Simulation summary

formula; symmetry; case; measured; theory; remark; result
ordered Cd0.5Zn0.5Cl2; -; two-dimensional crystal, in-plane strain: +3%, biaxial; -; LDA; -; electron affinity 4.64 eV
ordered W0.75Mo0.25S2; Imm2; +2% [100] uniaxial strain, lateral dimensions fixed; -; PBE+D3(BJ); doubtful; mean electron effective mass 0.61 electron masses
ordered Zr0.5Ti0.5Ge; Pmmn; -; -; GGA-PBEsol; -; longest distance from Ge to its first shell of neighbours 2.908 Å
Mn3Co3Ni2N2 (manganese cobalt nickel nitride); Pmmm; -; -; optB88-vdW; -; net magnetic moment 1.10 μB per atom
MoVS4; P-3m1; -1% uniaxial strain along [1-100]; -; PBE+D3(BJ); -; volume 16.7 Å³ per atom
Sr2AgGaO4 (strontium silver gallium oxide); P4/mmm; +3% shear, axes [110] and [001]; -; GGA-PBE; -; "mean distance to the nearest neighbour 2.145 Å; shortest distance from Ga to its first shell of neighbours 1.924 Å; longest distance from Ga to its first shell of neighbours 1.924 Å"
RhCo intermetallic; P-6m2; -; -; GGA-PBE; -; calculated band gap 0.00 eV
VMoS2Se2; P-6m2; same cell size and shape as WMoS2Se2; -; PBE+D3(BJ); -; "mean distance to the nearest neighbour 2.440 Å; mean distance from the V site to its 6 nearest neighbours 2.465 Å"
L12 lanthanum tristannide; -; -; -; r²SCAN; doubtful; density of states within about 0.2 eV of the Fermi level 0.562 states/eV per atom
pyrochlore cadmium pyroantimonate; -; -; -; GGA-PBEsol; -; mean electron effective mass 0.19 electron masses
BaAl2ZrO6 (barium aluminum zirconium oxide); R32; -; -; r²SCAN; -; formation energy -3.21 eV per atom
BaFe2HfO6 (barium iron hafnium oxide); P4/mmm; -; -; SevenNet-l3i5 (machine-learned potential); -; lowest optical phonon at the zone centre (negative if imaginary) -245.5 cm⁻¹
NbVN2; Pmm2; -; -; PET-OMat-S (machine-learned potential); -; volume 9.9 Å³ per atom
InCu3O2; R-3m; at 2.5 GPa; -; LDA (VWN); -; density of states within about 0.2 eV of the Fermi level 0.090 states/eV per atom
YAlO3 (yttrium orthoaluminate); R-3c; -; -; B3LYP+D3(BJ)-ATM; -; calculated smallest direct gap 7.209 eV
InGaAs2; P3m1; +1.6% biaxial strain in the (0001) plane, other dimensions held; -; GGA-PBEsol; without LO-TO splitting; highest zone-center phonon frequency 240 cm⁻¹
tetragonal SRO; I4/mcm; under biaxial strain of +1.5% in the (001) plane, other dimensions fixed; unstrained SrRuO3 (perovskite): saturation moment per atom 0.32 μB (approximate, ground state); GGA-PBEsol; -; net magnetic moment 0.33 μB per atom
PtCuAl; Imm2; -; -; GGA-PBE; -; volume 13.9 Å³ per atom
LuInGa2O6 (lutetium indium gallium oxide); Cm; -; -; GGA-PBEsol; -; mean distance from the Lu site to its 6 nearest neighbours 2.197 Å
GaAlO3 (gallium aluminum oxide); R-3; -; GaAlO3 (alloy, R-3c): band gap 6.45 eV (film, XPS energy-loss onset); GGA-PBE; -; calculated smallest direct gap 3.917 eV
Sc2InAlO6; R3; +1% biaxial strain in the (0001) plane; -; r²SCAN; -; "energy relative to the unstrained cell 2.812 meV/atom; mean in-plane stress, positive in tension 4.225 GPa"
ordered Ta1.6Nb0.4C; C2/m; +4.5% [100] uniaxial strain, lateral dimensions fixed; -; r²SCAN; -; calculated band gap 0.00 eV
HfSn3O8 (hafnium tin oxide); Immm; -; -; GGA-PBE; -; formation energy -2.11 eV per atom
orthorhombic zinc monoarsenide; -; +2.4% strain applied along the [010] axis; -; GGA-PBE; doubtful: the k-points may have missed a band edge, or a crossing of bands; calculated smallest direct gap 0.476 eV
gamma-gallium selenide; R3m; -; -; RPBE+D3; -; energy relative to the P63mc structure -0.07 meV/atom
CsCuF2 (cesium copper fluoride); R-3m; -; -; PW91; -; mean electron effective mass 0.52 electron masses
BaPbZrNbO6; P4/nmm; -; -; GGA-PBE; doubtful: it includes the strain energy of another functional's geometry; energy relative to the F-43m order 2.531 meV/atom
RbCuAlN2 (rubidium copper aluminum nitride); P-4m2; -; -; GGA-PBEsol; -; net magnetic moment 0.12 μB per atom
ZnTe (zinc telluride); P63mc; -; ZnTe (F-43m): volume 28.22 Å³/atom (diffraction); PET-MAD-S 1.6+D3(BJ) (machine-learned potential); -; volume 28.0 Å³ per atom
ordered Cd0.25Zn0.75S; P3m1; +1.5% isotropic strain within the (10-10) plane; -; r²SCAN+D4; -; volume 21.0 Å³ per atom
MgGeN2 (magnesium germanium nitride); P3m1; -; -; GGA-PBE; -; "shear modulus (Hill average) 70.18 GPa; Young's modulus (Hill average) 178.0 GPa; elastic constant C11 234.3 GPa; elastic constant C12 88.46 GPa; elastic constant C13 59.35 GPa; elastic constant C33 267.6 GPa"
Fe5Co2Ni3 intermetallic; P2/m; +2% strain applied along the [010] axis; -; GGA-PBEsol; -; volume 10.9 Å³ per atom